Simulation summary

PET-OMAD-S (machine-learned potential) gives YScAuAg [P4mm] an energy of formation of -0.6 eV/atom.

HSE06 gives a neutral Rh vacancy in Sc3RhAu2 [P4/mmm] (24-atom cell) a density of states within about 0.4 eV of the Fermi level of 0.533 states/eV per atom.

In experiments on ScNbO4 (P2/c), the optical gap is 4.8 eV (from a fit with excitons, not a Tauc plot, at room temperature, by diffuse reflectance, on a powder). DD-r²SCANH predicts that substitutional Ga on the Nb site (Ga_Nb) in monoclinic wolframite scandium niobate (on 1 of 4 sublattice sites) has a calculated widest gap near the Fermi level of 2.520 eV, a calculated gap between filled and empty levels of 2.451 eV, a net spin moment of the cell of 2 μB and a largest spin moment on one atom of 0.736 μB.

In the lab, VCo3 (P6/mmm) shows a volume of 11.21 Å³/atom (diffraction). PET-OMat-S (machine-learned potential) gives L12 VCo₃ a volume of 11 Å³/atom.

r²SCAN gives a neutral N interstitial in Hf5CrN6 [P2/m] (24-atom cell) a density of states within about 0.4 eV of the Fermi level of 0.259 states/eV per atom, a spin polarisation near the Fermi level of -10.91 % and a net spin moment of the cell of 4.577 μB.

MACE-MPA-0 (machine-learned potential) gives the (0001) facet of Li2 Ni1 O2 [P3̄m1] (14.8-Å-thick slab) a surface energy of 0.5 J/m2.

r²SCAN gives Nb substituting for W in SrWF5 [C2/c] (1 in 4) a lattice constant a of 9.660 Å, a lattice constant b of 6.942 Å, a lattice constant c of 7.989 Å, a mean distance from the doped site to its 6 nearest neighbours of 2.079 Å and a change in volume per atom of 2.731 %.

LDA gives substitutional Al on the B site (Al_B) in B2 La2 N2 Ni1 Rh1 [P4̄m2] (12.5% Al doping) a density of states within about 0.4 eV of the Fermi level of 0.321 states/eV per atom.